Comparing methods with experiment: electron mass

orthorhombic InS. Calculations give 0.27 m_e with r2SCAN, 0.232 m_e with LDA, 0.237 m_e with PBEsol, 0.252 m_e with HSE06 and 0.274 m_e with TASK. In the lab it is 0.4 m_e (orthorhombic).

Zn2InGaO5 (P63/mmc). Calculations give 0.26 m_e with HSE06 with spin-orbit coupling where it matters, over all directions, 0.18 m_e with PBE, 0.193 m_e with PBE+D3(BJ), 0.187 m_e with PBEsol and 0.24 m_e with r2SCAN. In the lab it is 0.2 m_e (Seebeck coefficient against carrier density).

kochkarite (PbBi4Te7). Calculations give 0.139 m_e with GLLB-SC and 0.108 m_e with PBE+D3(BJ). Experiment gives 0.29 m_e (298 K, effective carrier mass, strongly degenerate n-type, plasma-edge reflectivity).

C40 CrSi2 (P6222). Calculations give 0.837 m_e with PBE and 1 m_e with r2SCAN. In the lab it is 20.2 m_e (C40, density-of-states) and 7 m_e (C40, density-of-states, approximate).

diamond (C). Calculations give 0.401 m_e with LDA, 0.393 m_e with PBEsol+D3, 0.37 m_e with GFN1-xTB (tight binding), 0.397 m_e with PBEsol and 0.403 m_e with PBE. In the lab it is 0.386 m_e (diamond, single crystal, conductivity, time-resolved cyclotron resonance).

defect chalcopyrite CdGa2Se4 (I-4). Calculations give 0.165 m_e with rSCAN, 0.13 m_e with PBEsol, 0.121 m_e with LDA, 0.166 m_e with r2SCAN and 0.138 m_e with PBE. In the lab it is 0.14 m_e (single crystal, 13 K, analysis of measured exciton spectra).

β-BiI. Calculations give 0.136 m_e with rVV10, 0.13 m_e with LDA, 0.22 m_e with r2SCAN, 0.198 m_e with r2SCAN+rVV10 and 0.206 m_e with r2SCAN+D4. In the lab it is 0.15 m_e (2.6e+18 carriers per cm³, in the basal plane, Shubnikov-de Haas cyclotron mass).

defect chalcopyrite CdGa2S4. Calculations give 0.203 m_e with LDA, 0.207 m_e with PBEsol, 0.238 m_e with r2SCAN, 0.205 m_e with WC and 0.215 m_e with PBE. Experiment gives 0.21 m_e (single crystal, along c, 10 K, analysis of measured exciton spectra) and 0.19 m_e (single crystal, in the basal plane, 10 K, analysis of measured exciton spectra).

chalcopyrite ZnSiP2 (I-42d). Calculations give 0.383 m_e with mBJ, 0.347 m_e with r2SCAN, 0.333 m_e with HSE06, 0.348 m_e with LDA and 0.35 m_e with PBE. Measurements give 0.11 m_e.

wurtzite ZnO. Calculations give 0.242 m_e with HSE06, 0.133 m_e with PBE, 0.21 m_e with r2SCAN, without spin-orbit coupling, over all directions, 0.149 m_e with LDA and 0.129 m_e with PBEsol. Experiment gives 0.27 m_e (mean value), 0.24 mₑ and 0.28 m_e (density-of-states).

chalcopyrite CuAlS2 (I-42d). Calculations give 0.227 m_e with rSCAN, 0.21 m_e with PBE, 0.203 m_e with PBEsol, 0.189 m_e with LDA and 0.395 m_e with r2SCAN. In the lab it is 0.12 m_e (single crystal, exciton reflectivity analysis).

orthorhombic Sb2Se3. Calculations give 0.19 m_e with r2SCAN+rVV10, 0.179 m_e with PBEsol+D3, 0.181 m_e with PBE+D3(BJ), 0.343 m_e with optB88-vdW and 0.38 m_e with HSE06 with spin-orbit coupling where it matters, over all directions. Experiment gives 2.2 m_e.